Computed values

Within BEEF-vdW, VAg2 (space group Immm) (remark: not the ground state; doubtful) is found to have a formation enthalpy of 0.48 eV per atom.
hexagonal MgAlB4 (space group P6/mmm, #191) was studied in PBEsol, where its calculated band gap equals 0.00 eV. In the lab, MgAlB4 (phase not stated) shows a band gap of 0 eV (a metal, no gap).
Within r2SCAN, orthorhombic Ti3Co2Si3 (space group Cmcm, #63) (+1.2% uniaxial deformation along [010]) is found to have a unit cell dimension a of 3.648 Å, a unit-cell parameter b of 9.738 Å, a cell parameter along the c axis of 12.16 Å, a density ρ of 5.317 g/cm^3, an avg. NN distance r_NN of 2.355 Å and a min. Co–1NN distance of 2.203 Å.
Within LDA, YRu2Cd3 (space group P6/mmm) is found to have a near-Fermi-level density of states (DOS, window half-width ≈ 0.2 eV) of 1.041 states/eV per atom.
HfS2 (space group P-6m2) was studied in GW (G₀W₀@r2SCAN), where its calculated band gap equals 1.32 eV. In experiments on HfS2 (phase not stated), the band gap is 1.96 eV (single crystal, 298 K, indirect, E perpendicular to c, optical transmission).
Ta2Mo9 (space group C2/m) (+2.25% shear strain between [001] and [010]) was studied in r2SCAN, where its near-Fermi-level density of states (DOS, window half-width ≈ 0.4 eV) equals 0.481 states/eV per atom, its strain energy per atom equals 2.697 meV/atom and its shear stress τ equals 2.391 GPa.
tetragonal Nb5Te2 (space group I4/mmm, #139) (+2% (001) biaxial strain) was studied in rev-vdW-DF2, where its near-Fermi-level density of states (DOS, window half-width ≈ 0.2 eV) equals 0.873 states/eV per atom and its mean in-plane normal stress in the tension-positive convention equals 4.619 GPa.
B1 BaO was studied in r2SCAN, where its VRH shear modulus G equals 37.40 GPa, its E_Hill equals 96.43 GPa, its elastic stiffness coefficient c11 equals 132.5 GPa, its elastic stiffness coefficient c12 equals 48.10 GPa and its elastic stiffness coefficient c44 equals 34.52 GPa. When it is measured, the shear modulus is 36.7 GPa, the C11 is 122 GPa (cubic, single crystal, 298 K), the C12 is 50 GPa (experimental value quoted from Madelung's handbook) and the C44 is 33.68 GPa (rock salt, 298 K).
tetragonal FeMoSe4Cl (space group P4/nmm, #129) was studied in sX-LDA, where its magnetic moment per atom equals 0.00 μB per atom.
TaIr5 (space group C2/m) was studied in LDA, where its formation enthalpy equals -0.37 eV per atom.
trigonal ZrMo2O8 (space group P-3m1, #164) (+2% uniaxial deformation along [1-100]) was studied in HSE06+BSE, where its binding energy E_bind of the lowest momentum-direct exciton equals 1.232 eV, its optical gap (lowest bright exciton) equals 3.670 eV and its refractive index at 589 nm including excitonic effects equals 2.108.
LaCr2SiGeC (space group P4mm) was studied in PET-OMat-S (machine-learned potential), where its K_0 equals 128 GPa.